Simulation summary

DFT-PBE predicts that Cr2AlO4 in I41/amd has an average volume per atom of 10.2 Å3/atom.
DFT-r2SCAN gives cubic vanadium(IV) carbide (at 12 GPa) an average volume per atom of 8.6 Å3/atom. Experimentally, VC (Fm-3m) at ambient pressure has a volume of 9.14 Å³/atom (diffraction).